Formula  Space group  Case  Theory  Remark  Result  measured
Ag1 Al1 Mo5 Ru1  Pmm2, orthorhombic  Al-site Si, on 1 of 4 sublattice sites  r²SCAN  -  lattice constant a 4.926 Å; lattice constant b 4.968 Å; lattice constant c 4.969 Å; mean distance from the doped site to its 12 nearest neighbours 2.732 Å; change in volume per atom -0.416 %  -
Co3 V1  Pm-3m, cubic  -  r2SCAN+SOC  -  density of states within about 0.4 eV of the Fermi level 0.790 states/eV per atom  -
Cu1 Pd1 Rh1 Ti1  Pmmm, orthorhombic  neutral Ti-on-Cu antisite defect, 32-atom simulation cell  r²SCAN  -  mean outward shift of the defect site's first shell of neighbours 0.037 Å; largest shift of a host atom 0.151 Å  -
CdInSbSe  -  (11-20) film, about 9 Å thick (on the ordered crystal's own axes), with Bi for the outermost Sb  HISS+SOC  -  ionization energy 5.15 eV  -
dicadmium stannate  Pbam, orthorhombic  Sn-site Ca, on 1 of 4 sublattice sites  AK13  -  net spin moment of the cell 2 μB; largest spin moment on one atom 0.229 μB  -
C4 Hf1 Ta3  I4/mmm, tetragonal  Ta-site Nb (site 1 of 2), on 1 of 12 sublattice sites  r2SCAN+SOC  doubtful: it includes the strain energy of another functional's geometry  substitution energy 0.06 eV  -
C1 N3 Zr4 (110)  P4/mmm, tetragonal  6.9 Å thick film  rVV10  -  work function 2.69 eV  -
α-WB  I41/amd  (100) surface, 6.2 Å film  HSE06  -  density of states within about 0.2 eV of the Fermi level 0.355 states/eV per atom  -
Mo1 Nb1 S6 V1  Cm, monoclinic  -  rVV10  -  energy of formation -1.04 eV/atom  -
Ca1 Cu1 S2 Sc1 Te1  Cmcm, orthorhombic  neutral Ca vacancy, 36-atom simulation cell  r²SCAN  -  calculated widest gap near the Fermi level 0.613 eV; calculated gap between filled and empty levels 0.000 eV  -
Al2 Pt1 Sr1  R-3m, rhombohedral  neutral Sr vacancy, 32-atom simulation cell  PBEsol  -  density of states within about 0.4 eV of the Fermi level 0.517 states/eV per atom  -
wurtzite-derived Zn3WN4  -  W-site Mo, on 1 of 4 sublattice sites  HSE06  -  calculated widest gap near the Fermi level 3.682 eV; calculated gap between filled and empty levels 3.682 eV  undoped Zn3WN4 (Pmn21): band gap = 4.0 eV (powder, diffuse reflectance)
Co1 Si1 Zr1 (100)  Pnma, orthorhombic  16.0 Å thick film  PET-OMat-S (machine-learned potential)  -  surface energy 2.17 J/m2  -
Sr2MnAsO6  I4/m  neutral O vacancy (site 1 of 2), 40-atom cell  HISS  -  calculated gap between filled and empty levels 0.191 eV; net spin moment of the cell 18 μB; largest spin moment on one atom 4.109 μB  -
GaAl2N3  C2/m  -  r2SCAN+D3(BJ)-ATM  -  calculated widest gap near the Fermi level 3.543 eV; calculated gap between filled and empty levels 3.543 eV  GaAl2N3 (alloy, P63mc): band gap = 4.87 eV (film, optical transmittance and reflectance)
Ba2 Ga4 In3 Zn1  P-4m2, tetragonal  -  r²SCAN  -  lattice constant a 4.730 Å; lattice constant c 11.26 Å  -